{"compound": "V₁₀PtRh", "space_group": "Pmmm", "system": "1/1 superlattice", "method": "HSE06 hybrid DFT", "N(E) within ~0.4 eV of E_F [states/eV per atom]": 0.518}
{"compound": "TiS (titanium monosulfide)", "space_group": "P6̄m2", "method": "TM", "N(E) within ~0.4 eV of E_F [states/eV per atom]": 0.283}
{"compound": "A15 Cr₃Rh", "method": "DFT (PBEsol)", "volume [Å³ per atom]": 11.9}
{"compound": "CrMoB", "space_group": "P4/mbm", "system": "1/1 superlattice", "method": "optB88-vdW", "remark": "doubtful: it includes the strain energy of another functional's geometry", "ΔH_f [eV/atom]": -0.29}
{"compound": "Ag₃Au₃Sn₂", "space_group": "Pmm2", "system": "1/1 superlattice", "method": "DFT (PBEsol)", "ΔH_f [eV/atom]": -0.06}
{"compound": "BaTiS₃ (barium titanium sulfide)", "space_group": "Pm3̄m", "method": "TM", "N(E) within ~0.4 eV of E_F [states/eV per atom]": 0.243}
{"compound": "beta-NiMn", "method": "DFT-LDA", "net magnetic moment μ [μ_B/atom]": 2.17}
{"compound": "Ni₂AlSi₂", "space_group": "P3̄m1", "method": "DFT (PBEsol)", "ΔH_f [eV/atom]": -0.49}
{"compound": "TaNbMn₂Ni₄", "space_group": "P4/mmm", "system": "1/1 superlattice", "method": "rSCAN", "ΔH_f [eV/atom]": -0.19}
{"compound": "GeSe₂ (germanium diselenide)", "space_group": "P4₂/nmc", "method": "rev-vdW-DF2", "reflectance R at λ = 589 nm [%]": 33.13, "index of refraction n for 589 nm light": 3.626, "absorption index k at 589 nm": 0.537, "index of refraction n for 193 nm light": 1.665, "absorption index k at 193 nm": 1.934, "lab value": "GeSe2 (phase not stated): refractive index 3.32 (at 589 nm, greatest principal value)"}
{"compound": "AuAlSn", "space_group": "P4₂/mmc", "system": "1/1 superlattice", "method": "vdW-DF3-opt2", "N(E) within ~0.4 eV of E_F [states/eV per atom]": 0.305}
{"compound": "NiPtO₄", "space_group": "P3̄m1", "system": "1/1 superlattice", "method": "HISS+SOC", "electron effective mass [m_e]": 1.31}
{"compound": "ordered Rb₀.₅K₀.₅O", "space_group": "C2/m", "system": "2/2 superlattice", "method": "PBE0", "lowest photon energy hν with α ≥ 10 μm⁻¹ [eV]": 5.383, "reflectance R at λ = 589 nm [%]": 4.933, "index of refraction n for 589 nm light": 1.571, "absorption index k at 589 nm": 0.000, "index of refraction n for 193 nm light": 1.546, "absorption index k at 193 nm": 0.077}
{"compound": "DyCuOTe", "space_group": "P4/nmm", "method": "HSE06 hybrid DFT", "remark": "doubtful", "theoretical VBM–CBM gap [eV]": 1.96}
{"compound": "TaZrInAl", "space_group": "P4mm", "method": "DFT-LDA", "N(E) within ~0.4 eV of E_F [states/eV per atom]": 0.544}
{"compound": "KAgBr₂", "space_group": "P4/mmm", "system": "1/1 superlattice", "method": "PET-OMat-S+D3(BJ) (machine-learned potential)", "bulk modulus B [GPa]": 26}
{"compound": "In₂S (indium(I) sulfide)", "space_group": "R3̄m", "method": "HISS", "volume [Å³ per atom]": 24.9}
{"compound": "TaMnO₂F₄", "space_group": "P4/mmm", "system": "1/1 superlattice", "method": "PET-OMat-S (machine-learned potential)", "volume [Å³ per atom]": 15.4}
{"compound": "ordered PbSe₀.₅S₀.₅", "space_group": "P4/nmm", "system": "2/2 superlattice", "method": "DFT (PBEsol)", "G_VRH [GPa]": 31.13, "Young's modulus (Voigt–Reuss–Hill average) [GPa]": 78.84, "Poisson's ratio ν_H in the Hill approximation": 0.266, "aggregate compressional wave velocity V_P [km/s]": 3.484, "polycrystalline transverse sound velocity [km/s]": 1.967, "Debye temperature derived from elastic moduli [K]": 216.8}
{"compound": "MgGeSbAs", "space_group": "P-4", "system": "2 + 2 superlattice", "method": "r2SCAN meta-GGA", "electron effective mass [m_e]": 0.10}
{"compound": "Co₂AsTe₂", "system": "2D slab", "method": "HSE06+D3(BJ)", "N(E) within ~0.2 eV of E_F [states/eV per atom]": 0.159}
{"compound": "NaTmS₂", "space_group": "R3̄m", "method": "r2SCAN meta-GGA", "largest atomic spin magnetic moment [μB]": 1.843}
{"compound": "Sc₂CoNiZn₂", "space_group": "Pmma", "system": "2/2 superlattice", "method": "MACE-MPA-0 (machine-learned potential)", "ΔH_f [eV/atom]": -0.36}
{"compound": "CoSe (cobalt(II) selenide)", "system": "2D slab, parallel-stacked bilayer, Se on top of Se", "method": "DFT-LDA", "electron work function [eV]": 4.38}
{"compound": "InTe", "space_group": "P63/mmc", "method": "r2SCAN meta-GGA", "volume [Å³ per atom]": 30.6, "lab value": "InTe (Fm-3m): volume 29.22 Å³/atom (diffraction)"}
{"compound": "MgCo₂Zn₃Sn₂", "space_group": "P3m1", "method": "SCAN", "N(E) within ~0.4 eV of E_F [states/eV per atom]": 0.471}
{"compound": "TiNi₂Pt₂", "space_group": "P2/m", "system": "1/1 superlattice", "method": "DFT (PBEsol)", "ΔH_f [eV/atom]": -0.25}
{"compound": "Pd₂B", "space_group": "Pnnm", "method": "HSE06 hybrid DFT", "ΔH_f [eV/atom]": -0.40}
{"compound": "Lu₂BiO₂", "space_group": "I4/mmm", "method": "mBEEF", "remark": "doubtful", "reflectance R at λ = 589 nm [%]": 3.614, "index of refraction n for 589 nm light": 0.899}
{"compound": "Sb (antimony)", "space_group": "I4₁/amd", "method": "PBEsol+D3(BJ)", "N(E) within ~0.4 eV of E_F [states/eV per atom]": 0.520}
{"compound": "CuSbTe₂ (copper antimony ditelluride)", "space_group": "R3̄m", "method": "MACE-MPA-0 (machine-learned potential)", "ΔH_f [eV/atom]": 0.08}
{"compound": "CsRbMgCdSb₂", "space_group": "Pmm2", "system": "1/1 superlattice", "method": "r2SCAN meta-GGA", "Debye temperature derived from elastic moduli [K]": 157.8}